Computed values

* tetragonal ScGa4N5 in I4/m: r2SCAN enthalpy of formation -0.6 eV per atom
* Co2Fe in C2/c, +2.4% uniaxial strain along [010]: PBEsol+DMFT largest paramagnetic-state d-shell local moment at long times 1.386 μ_B, maximum equal-time d-shell moment 2.229 μ_B, mass enhancement factor 2.303
* cubic Ti2PdAu in Fm-3m: rSCAN DOS within ~0.2 eV of EF 1.576 states/eV per atom, avg. Fermi velocity vF 2.824 10⁵ m/s
* tetragonal GaAl2BN4 in I-4, -2% (001) biaxial strain: PBEsol strain perpendicular to the (001) plane 1.999 %
* orthorhombic LiInS2 in Pmn2_1: HSEsol calculated min. direct gap 2.155 eV; vs experiment: LiInS2 (orthorhombic, Pna21): band gap 3.57 eV (direct)
* ZnTaN2 in P4/mmm, on the lattice of MgTaN2: rMS-RPBEl DOS within ~0.2 eV of EF 0.199 states/eV per atom, avg. Fermi velocity vF 8.369 10⁵ m/s
* half-Heusler TiNiSn: rSCAN average volume per atom 17 Å³ per atom; vs experiment: volume 17.47 Å³/atom (diffraction)
* tetragonal Pt5Pd in P4/mmm: MS1 calculated band gap 0.0 eV